Within r2SCAN+rVV10, monoclinic palladium sulfite [P2$_{1}$/m] is found to have a mean on-site interatomic force constant (IFC) for Pd of 299 N/m, a mean on-site interatomic force constant (IFC) for S of 891 N/m and a mean on-site interatomic force constant (IFC) for O of 333 N/m. Within r2SCAN+rVV10, 3R-molybdenum disulfide [R3m] (remark: without LO-TO splitting) is found to have an ω$_{max}$(Γ) of 469 cm^-1. Measurements on MoS2 (P63/mmc) find a highest zone-centre phonon of 470 cm⁻¹ (300 K, infrared reflectivity). P-type transport in monoclinic Ca$_{3}$MoO$_{6}$ [C2/m] was studied in r2SCAN + SOC (remark: The holes are so heavy that they may hop rather than move in bands, which the calculation assumes), where its S at carrier concentration 1e+18 cm⁻³ and T = 600 K equals 865 μV/K, its S at carrier concentration 1e+19 cm⁻³ and T = 600 K equals 667 μV/K, its S at carrier concentration 1e+20 cm⁻³ and T = 600 K equals 469 μV/K and its S at carrier concentration 1e+21 cm⁻³ and T = 600 K equals 270 μV/K. Within r2SCAN+rVV10, monoclinic AgAsSe$_{3}$F$_{6}$ [C2/m] is found to have a pressure coefficient dω/dp of the highest optical phonon of 2.2 cm-1/GPa, a Grüneisen parameter of the highest-frequency mode of 0.09, a minimum mode Grüneisen parameter for frequencies at or above 50 cm-1 of -0.01 and an incompressibility of 28 GPa. α-lithium boron nitride was studied in HSE06, where its high-frequency dielectric constant ε$_{∞}$ equals 3.58, its refractive index equals 1.89, its birefringence δ equals 0.063, its sub-bandgap reflectance equals 0.095 and its electronic part of the polarisability (α$_{el}$) equals 6.14 Å³ per formula unit. CB electrons in tetragonal ordered Sn$_{0.8}$Ge$_{0.2}$Te [I4] was studied in HSE06 + SOC, where its S at carrier concentration 1e+18 cm⁻³ and T = 300 K equals -383 μV/K, its S at carrier concentration 1e+19 cm⁻³ and T = 300 K equals -195 μV/K, its S at carrier concentration 1e+20 cm⁻³ and T = 300 K equals -86 μV/K and its S at carrier concentration 1e+21 cm⁻³ and T = 300 K equals -47 μV/K. P-type transport in rock-salt neodymium nitride was studied in r2SCAN + SOC (remark: The undoped crystal's own electrons and holes change the coefficient by 10 μV/K or more up to 10¹⁹ per cm³ at 300 K, up to 10²⁰ at 600 K and up to 10²⁰ at 900 K, and the second set's often at heavier doping and lower temperature too. Those values, of which some even have their sign reversed, hang on the gap, and on giving electrons and holes the same relaxation time. r2SCAN usually makes a gap too narrow. In the DFT code and without spin-orbit coupling, HSE06 gives these bands a gap of 0.58 eV), where its S at carrier concentration 1e+18 cm⁻³ and T = 300 K equals -37 μV/K, its S at carrier concentration 1e+19 cm⁻³ and T = 300 K equals 257 μV/K, its S at carrier concentration 1e+20 cm⁻³ and T = 300 K equals 162 μV/K and its S at carrier concentration 1e+21 cm⁻³ and T = 300 K equals 72 μV/K. Within r²SCAN, CuInGeS4 [I-4] (at 600 K) is found to have a phonon frequency below which 50% of the heat is carried of 38 cm^-1 and a phonon frequency below which 90% of the heat is carried of 64 cm^-1. Within r2SCAN+rVV10, KSn2Cl5 [I4/mcm] is found to have an enthalpy of formation of -1.5 eV/atom. Within r2SCAN+rVV10, cubic Hg$_{3}$Se$_{2}$Cl$_{2}$ [I2$_{1}$3] is found to have a square root of the per-axis mean-square displacement (MSD) of Hg at 298 K of 0.177 angstrom, a square root of the per-axis mean-square displacement (MSD) of Se at 298 K of 0.161 angstrom and a square root of the per-axis mean-square displacement (MSD) of Cl at 298 K of 0.170 angstrom. Within HSE06 + SOC, p-type transport in monoclinic KBiO$_{2}$ [C2/c] is found to have a S at carrier concentration 1e+18 cm⁻³ and T = 600 K of 676 μV/K, a S at carrier concentration 1e+19 cm⁻³ and T = 600 K of 479 μV/K, a S at carrier concentration 1e+20 cm⁻³ and T = 600 K of 285 μV/K and a S at carrier concentration 1e+21 cm⁻³ and T = 600 K of 122 μV/K. CB electrons in monoclinic IrSb$_{2}$ [P2$_{1}$/c] was studied in HSE06 + SOC, where its S at carrier concentration 1e+18 cm⁻³ and T = 600 K equals -687 μV/K, its S at carrier concentration 1e+19 cm⁻³ and T = 600 K equals -503 μV/K, its S at carrier concentration 1e+20 cm⁻³ and T = 600 K equals -306 μV/K and its S at carrier concentration 1e+21 cm⁻³ and T = 600 K equals -122 μV/K. Within r2SCAN+U, FeV3O8 [Cm] is found to have a highest phonon frequency ω$_{max}$ of 987 cm^-1, an ω$_{LO}$,max at Γ of 982 cm^-1, an average phonon wavenumber of 395 cm^-1, a Debye characteristic temperature from the first moment of the phonon spectrum of 758 K, a largest phonon band gap of 59 cm^-1 and a zero-point vibrational energy of 73.5 meV/atom. trigonal Sr$_{3}$Se$_{2}$S [P-3m1] (at a temperature of 300 K) was studied in r2SCAN+rVV10, where its κ$_{lat}$ equals 8.6 W m⁻¹ K⁻¹, its lattice thermal conductivity κ$_{pure}$ of isotopically pure material equals 8.8 W m⁻¹ K⁻¹, its phonon thermal conductivity for a grain size of 100 nm equals 5.7 W m⁻¹ K⁻¹, its lattice contribution to the thermal diffusivity equals 6.3 mm²/s, its C$_{V}$/V equals 1.36 MJ/(m³ K) and its heat-capacity-weighted anharmonic linewidth (% of frequency) equals 0.83. Within HSE06 + SOC, CB electrons in monoclinic InGa$_{2}$AlO$_{6}$ [C2/c] is found to have a S at carrier concentration 1e+18 cm⁻³ and T = 600 K of -428 μV/K, a S at carrier concentration 1e+19 cm⁻³ and T = 600 K of -236 μV/K and a S at carrier concentration 1e+20 cm⁻³ and T = 600 K of -82 μV/K. Within HSE06 + SOC, CB electrons in orthorhombic ordered InAs$_{0.75}$P$_{0.25}$ [Pmm2] is found to have a S at carrier concentration 1e+18 cm⁻³ and T = 600 K of -202 μV/K and a S at carrier concentration 1e+19 cm⁻³ and T = 600 K of -75 μV/K. Within r2SCAN+rVV10, orthorhombic Cs$_{2}$Ag$_{2}$ZrTe$_{4}$ [C222] is found to have a highest phonon frequency ω$_{max}$ of 237 cm^-1, an ω$_{LO}$,max at Γ of 237 cm^-1, an average phonon wavenumber of 94 cm^-1, a Debye characteristic temperature from the first moment of the phonon spectrum of 181 K, a largest phonon band gap of 66 cm^-1 and a zero-point vibrational energy of 17.5 meV/atom. Within r2SCAN + SOC, holes in Cs2BeF4 [Pnma] (remark: The holes are so heavy that they may hop rather than move in bands, which the calculation assumes) is found to have a peak relaxation-time-normalized power factor at 300 K of 5.7 ×10¹⁰ W/(m K² s), a peak relaxation-time-normalized power factor at 600 K of 4.6 ×10¹⁰ W/(m K² s) and a peak relaxation-time-normalized power factor at 900 K of 3.8 ×10¹⁰ W/(m K² s). CB electrons in rhombohedral CdInSbTe [R3m] was studied in HSE06 + SOC, where its S at carrier concentration 1e+18 cm⁻³ and T = 300 K equals -131 μV/K and its S at carrier concentration 1e+19 cm⁻³ and T = 300 K equals -41 μV/K. Within HSE06 + SOC, p-type transport in trigonal BiSiTe$_{3}$ [P-31m] is found to have a S at carrier concentration 1e+18 cm⁻³ and T = 600 K of 255 μV/K, a S at carrier concentration 1e+19 cm⁻³ and T = 600 K of 317 μV/K, a S at carrier concentration 1e+20 cm⁻³ and T = 600 K of 173 μV/K and a S at carrier concentration 1e+21 cm⁻³ and T = 600 K of 73 μV/K. cubic Sr$_{2}$Pt$_{3}$O$_{9}$ [I23] was studied in r²SCAN, where its mean on-site interatomic force constant (IFC) for Sr equals 85 N/m, its mean on-site interatomic force constant (IFC) for Pt equals 694 N/m and its mean on-site interatomic force constant (IFC) for O equals 223 N/m. P-type transport in rhombohedral silver orthoborate [R-3c] was studied in r2SCAN + SOC (remark: The undoped crystal's own electrons and holes change the coefficient by 10 μV/K or more up to 10¹⁸ per cm³ at 900 K, and the second set's often at heavier doping and lower temperature too. Those values hang on the gap, and on giving electrons and holes the same relaxation time. r2SCAN usually makes a gap too narrow. HSE06 gives these bands a gap of 2.20 eV), where its peak relaxation-time-normalized power factor at 300 K equals 15 ×10¹⁰ W/(m K² s), its peak relaxation-time-normalized power factor at 600 K equals 18 ×10¹⁰ W/(m K² s) and its peak relaxation-time-normalized power factor at 900 K equals 19 ×10¹⁰ W/(m K² s). orthorhombic MgFe$_{2}$O$_{5}$ [Cmcm] (at a temperature of 300 K) was studied in r2SCAN+U, where its κ$_{lat}$ equals 7.4 W m⁻¹ K⁻¹, its lattice thermal conductivity κ$_{pure}$ of isotopically pure material equals 7.4 W m⁻¹ K⁻¹, its phonon thermal conductivity for a grain size of 100 nm equals 5.0 W m⁻¹ K⁻¹, its lattice contribution to the thermal diffusivity equals 2.6 mm²/s, its C$_{V}$/V equals 2.86 MJ/(m³ K) and its heat-capacity-weighted anharmonic linewidth (% of frequency) equals 2.8. Within r2SCAN+rVV10, Ca2ZnSb2 [Ibam] is found to have a Ca a-axis RMS displacement at 298 K of 0.120 angstrom, a square root of the b-axis mean-square displacement of Ca at 298 K of 0.116 angstrom, an rms displacement of Ca along c at 298 K of 0.117 angstrom, a Zn a-axis RMS displacement at 298 K of 0.109 angstrom, a square root of the b-axis mean-square displacement of Zn at 298 K of 0.112 angstrom and an rms displacement of Zn along c at 298 K of 0.116 angstrom. Within r²SCAN, johachidolite (CaAlB$_{3}$O$_{7}$) is found to have a B a-axis RMS displacement at 298 K of 0.062 angstrom, a square root of the b-axis mean-square displacement of B at 298 K of 0.057 angstrom, an rms displacement of B along c at 298 K of 0.056 angstrom, an O a-axis RMS displacement at 298 K of 0.070 angstrom, a square root of the b-axis mean-square displacement of O at 298 K of 0.059 angstrom and an rms displacement of O along c at 298 K of 0.057 angstrom. rhombohedral KScO$_{2}$ [R-3m] was studied in r²SCAN, where its gravimetric heat capacity at constant volume (298 K) equals 0.707 J g⁻¹ K⁻¹. Within r²SCAN, orthorhombic TiFeP [Pnma] is found to have a phonon contribution to the Helmholtz free energy (T = 50 K) of 49 meV/atom, a phonon contribution to the Helmholtz free energy (T = 100 K) of 48 meV/atom, a phonon contribution to the Helmholtz free energy (T = 200 K) of 38 meV/atom, a phonon contribution to the Helmholtz free energy (T = 298 K) of 19 meV/atom, a phonon contribution to the Helmholtz free energy (T = 600 K) of -79 meV/atom and a phonon contribution to the Helmholtz free energy (T = 1000 K) of -266 meV/atom. P-type transport in 3R-molybdenum diselenide was studied in PBEsol on HSE06 bands (remark: The mobility isn't shown to be converged with the carriers' mesh of wavevectors), where its carrier drift mobility (300 K) equals 180 cm²/(V s), its weighted mobility μ$_{w}$ at 300 K equals 140 cm²/(V s), its diffusion coefficient D at 300 K equals 4.7 cm²/s, its momentum scattering time (300 K) equals 90 fs, its 300 K effective mass for conductivity calculations equals 0.87 m0 and its multivalley density of states effective mass (300 K) equals 0.86 m0. monoclinic La(CN$_{2}$)Cl [P2$_{1}$/m] was studied in r²SCAN, where its enthalpy of formation equals -1.5 eV/atom. CB electrons in tetragonal CsAl(NH$_{2}$)$_{4}$ [P4/n] was studied in HSE06 + SOC, where its S at carrier concentration 1e+18 cm⁻³ and T = 600 K equals -468 μV/K, its S at carrier concentration 1e+19 cm⁻³ and T = 600 K equals -274 μV/K and its S at carrier concentration 1e+20 cm⁻³ and T = 600 K equals -107 μV/K. Within r²SCAN, rhombohedral Sr$_{4}$PdO$_{6}$ [R-3c] is found to have a phonon contribution to the Helmholtz free energy (T = 50 K) of 52 meV/atom, a phonon contribution to the Helmholtz free energy (T = 100 K) of 50 meV/atom, a phonon contribution to the Helmholtz free energy (T = 200 K) of 38 meV/atom, a phonon contribution to the Helmholtz free energy (T = 298 K) of 18 meV/atom, a phonon contribution to the Helmholtz free energy (T = 600 K) of -83 meV/atom and a phonon contribution to the Helmholtz free energy (T = 1000 K) of -275 meV/atom. Within r²SCAN, monoclinic TlFe$_{2}$S$_{3}$ [P2$_{1}$/m] is found to have a mean on-site interatomic force constant (IFC) for Tl of 13 N/m, a mean on-site interatomic force constant (IFC) for Fe of 188 N/m and a mean on-site interatomic force constant (IFC) for S of 125 N/m.